Formula & Symmetry & experiment & Method & Result \\
\hline
hexagonal ZrNi$_2$Sb & P6$_3$/mmc & - & PBEsol + spin-orbit coupling & a-axis plasma energy 3.5 eV; Drude plasma energy ħω_p in the c direction 1.7 eV \\
OsB2 & P63/mmc & OsB2 (orthorhombic, Pmmn): electron–phonon coupling constant 0.41 (ceramic, by McMillan's formula, heat capacity and Tc) & PBEsol + spin-orbit coupling & ω$_p$ 3.5 eV; rms Fermi velocity √⟨v_F²⟩ 0.38 ×10⁶ m/s; density of states at the Fermi level for both spins 0.28 per eV per atom; electron-phonon coupling strength 0.52; λ$_{tr}$ 0.53; λ$_{tr}$-weighted median phonon energy 17 meV \\
tetragonal IrLaP & I4$_1$md & electron–phonon coupling constant 0.67 (by McMillan's formula, review quoting the group's 2014 measurements) & r2SCAN meta-GGA & ω$_p$ 3.2 eV; rms Fermi velocity √⟨v_F²⟩ 0.40 ×10⁶ m/s; density of states at the Fermi level for both spins 0.52 per eV per atom; electron-phonon coupling strength 0.81; λ$_{tr}$ 0.89; λ$_{tr}$-weighted median phonon energy 11 meV \\
tetragonal Ta$_5$As$_4$ & I4/m & - & PBEsol + spin-orbit coupling & ω$_p$ 2.5 eV; rms Fermi velocity √⟨v_F²⟩ 0.35 ×10⁶ m/s; density of states at the Fermi level for both spins 0.35 per eV per atom; electron-phonon coupling strength 0.31; λ$_{tr}$ 0.30; λ$_{tr}$-weighted median phonon energy 17 meV \\